Calculated properties

| Crystal | Symmetry | observed | Functional | B0 [GPa] |
|---|---|---|---|---|
| YAlO3 | R-3 | YAlO3 (Pnma): bulk modulus 192 GPa (isothermal equation of state from diffraction to 8.8 GPa) | PBEsol | 179 |
| BaTaO3 | Pm-3m | - | SevenNet-0 (machine-learned potential) | 169 |